DFT results

With r²SCAN+rVV10, we obtain for Ba5LaSe6 (C2/m, No. 12) a volume per atom of 34.3 Å3/atom.
With DFT-r2SCAN, we obtain for La2CuAu (P21/m, No. 11) an ω_p of 3.45 eV, a √⟨v_F²⟩ of 4.43 ×10⁵ m/s, an electrical resistivity times electron MFP of 19.5 ×10⁻¹⁶ Ω m², a lowest plasma frequency ω_p of 3.32 eV, a maximum plasma frequency of 3.59 eV and a resistivity–mean free path product along the best axis of 17.9 ×10⁻¹⁶ Ω m².
Calculations on anorthite (CaAl2Si2O8) (P-1) with DFT-r2SCAN yield a per-atom electron population of the occupied Al(3p) states of 0.7, an Al 3p-band center vs. VBM (occupied states) of -3.42 eV, a per-atom electron population of the occupied Si(3p) states of 0.9, a Si 3p-band center vs. VBM (occupied states) of -3.91 eV, a per-atom electron population of the occupied O(2p) states of 5.2 and an O 2p-band center vs. VBM (occupied states) of -2.34 eV.
With DFT-r2SCAN, we obtain for Ca2ZnGe2O7 (P-421m, No. 113) an effective hole mass parallel to the ab plane of 2.6 m_0 and a hole effective mass along the c axis of 7.1 m_0.
Calculations on LaMgPdGa2 (Imm2, No. 44) with DFT-r2SCAN yield a 5d-projected local density of states at the Fermi level per eV per lanthanum atom of 0.78, a 4f-projected local density of states at the Fermi level per eV per lanthanum atom of 0.084, a 4d-projected local density of states at the Fermi level per eV per palladium atom of 0.18, a 4s-projected local density of states at the Fermi level per eV per gallium atom of 0.038 and a 4p-projected local density of states at the Fermi level per eV per gallium atom of 0.39.
With DFT-r2SCAN, we obtain for Ta3Nb2Mo2 (R-3m, No. 166) a calculated energy gap including spin-orbit interaction of 0.00 eV.
Calculations on Ba2BiSbO6 (Fm-3m, No. 225) with DFT-r2SCAN yield a B_0 of 134 GPa.
With DFT-r2SCAN, we obtain for dibarium silicate (P21/m, No. 11) a m_h* at 2° from [101] of 5.8 m_0 and a m_h* (∥ b) of 8.3 m_0.
With DFT-HSE06, we obtain for I2BrCl (Cmc21, No. 36) a calculated band gap E_g of 2.62 eV.
Calculations on Li3Sc3SnGe2 (P-62m, No. 189) with DFT-r2SCAN yield a main component V_zz of the EFG tensor at Li of -0.02 ×10²¹ V/m², a main component V_zz of the EFG tensor at Sc of 3.01 ×10²¹ V/m², an asymmetry parameter of the electric field gradient at Sc of 0.49, an unsigned quadrupole coupling constant (QCC) of Sc of 16.0 MHz, a highest nuclear quadrupole resonance frequency of scandium of 3.35 MHz and a main component V_zz of the EFG tensor at Sn of -11.1 ×10²¹ V/m².
With r²SCAN+U, we obtain for Ti15NbO32 (P-4m2, No. 115) a mean atoms-in-molecules (AIM) charge on Ti of 2.40 e, a mean atoms-in-molecules (AIM) charge on Nb of 2.88 e and a mean atoms-in-molecules (AIM) charge on O of -1.21 e.
Calculations on ScZrIn2 (P4/mmm, No. 123) with DFT-r2SCAN yield a 3d-projected local density of states at the Fermi level per eV per scandium atom of 0.77, a 4d-projected local density of states at the Fermi level per eV per zirconium atom of 0.97, a 5s-projected local density of states at the Fermi level per eV per indium atom of 0.022 and a 5p-projected local density of states at the Fermi level per eV per indium atom of 0.18.
Calculations on ZrGeTeSe3 (Cmc21, No. 36) with DFT-HSE06 yield a calculated band gap E_g of 0.89 eV.
Calculations on C6H13O3P (P21/m) with r²SCAN+rVV10 yield a stiffness coefficient c11 of 15.2 GPa, a stiffness coefficient c12 of 14.0 GPa, a stiffness coefficient c13 of 10.2 GPa, a stiffness coefficient c22 of 35.2 GPa, a stiffness coefficient c23 of 6.3 GPa and a stiffness coefficient c33 of 21.6 GPa.
With DFT-r2SCAN, we obtain for tetragonal Mo2B (I4/mcm) a density of electronic states at ε_F of 0.66 per eV per atom.
Calculations on SrPd12 (I4/mmm, No. 139) with DFT-r2SCAN yield a maximum ρλ over the transport axes of 13.5 ×10⁻¹⁶ Ω m².
Calculations on Sc2N (R-3m, No. 166) with DFT-r2SCAN yield a shortest Sc–N bond length of 2.22 Å.
Calculations on C3H2AgN3O3 (P21/c) with r²SCAN+rVV10 shifted to the HSE06 gap yield a refractive index in the long-wavelength limit of 1.93, a high-frequency dielectric constant ε_∞ of 3.74, a RI at 589 nm of 2.01, an optical anisotropy Δn in the long-wavelength limit of 0.513, a Δn(589 nm) of 0.563 and an Abbe no. of 17.
Calculations on AgZnBr3 (C2/m, No. 12) with r²SCAN+rVV10 yield an average volume of silver atoms by Bader partitioning of 21.9 Å^3, an average volume of zinc atoms by Bader partitioning of 13.7 Å^3 and an average volume of bromine atoms by Bader partitioning of 34.0 Å^3.
Calculations on pyrochlore ytterbium dititanate with DFT-r2SCAN yield a magnetic moment on the ytterbium atom of 0.90 μ_B. Experimentally, Yb2Ti2O7 (Fd-3m) has an ordered moment of 0.95 μB (for Yb, at 0.06 K, by neutron diffraction, on a powder).
Calculations on MgVP4O12 (C2/c, No. 15) with r²SCAN+U yield an E_VBM − E_VBM(opposite spin) of 3.63 eV and an opposite-spin conduction band edge above the CBM of 0.09 eV.
With DFT-r2SCAN, we obtain for La7RhPt4 (Cm, No. 8) a volume per atom of 29.3 Å3/atom.
Calculations on Rb6Ba4Cu12Se13 (Im-3, No. 204) with r²SCAN+rVV10 yield an average volume of rubidium atoms by Bader partitioning of 28.3 Å^3, an average volume of barium atoms by Bader partitioning of 27.0 Å^3, an average volume of copper atoms by Bader partitioning of 13.8 Å^3 and an average volume of selenium atoms by Bader partitioning of 33.4 Å^3.
Calculations on K2MgTe2 (Ibam) with r²SCAN+rVV10 yield a main component V_zz of the EFG tensor at K of -0.91 ×10²¹ V/m², an asymmetry parameter of the electric field gradient at K of 0.10, an unsigned quadrupole coupling constant (QCC) of K of 1.33 MHz, a highest nuclear quadrupole resonance frequency of potassium of 0.665 MHz, a main component V_zz of the EFG tensor at Mg of -0.29 ×10²¹ V/m² and an asymmetry parameter of the electric field gradient at Mg of 0.16.
Calculations on BiCuIn4Se8 (R3m, No. 160) with r²SCAN+rVV10 yield a reflectivity for light of wavelength 450 nm of 36 %, a reflectivity for light of wavelength 550 nm of 34 %, a reflectivity for light of wavelength 633 nm of 34 % and a reflectivity for light of wavelength 650 nm of 34 %.
Calculations on ScMnFeGe2 (I-4m2, No. 119) with DFT-r2SCAN yield a magnetic moment on the scandium atom of -0.06 μ_B, a magnetic moment on the manganese atom of 3.08 μ_B, a magnetic moment on the iron atom of 2.36 μ_B and a magnetic moment on the germanium atom of -0.08 μ_B.
With DFT-r2SCAN, we obtain for TiAuZn (P63/mmc, No. 194) a perceptual lightness L* of 81, an a* value of 1, a b* value of 9 and a chroma C* of 9.
Calculations on SrAgMnTe3 (P21/m, No. 11) with DFT-HSE06 yield a calculated band gap E_g of 0.00 eV.
With r²SCAN+rVV10, we obtain for ordered BaTe0.5S0.5 (P4/mmm, No. 123) an effective hole mass parallel to the ab plane of 0.54 m_0 and a hole effective mass along the c axis of 1.2 m_0.
With DFT-r2SCAN, we obtain for ScZn2Ge2 (Cmcm) a volume per atom of 16.5 Å3/atom.
With DFT-r2SCAN, we obtain for Sc2Ni2Zn3 (C2/m) an E_f of -0.37 eV per atom.
Calculations on Y2Co5GaB2 (P4/mbm, No. 127) with DFT-r2SCAN yield a maximum ρλ over the transport axes of 51.5 ×10⁻¹⁶ Ω m² and a current spin polarization of -9 %.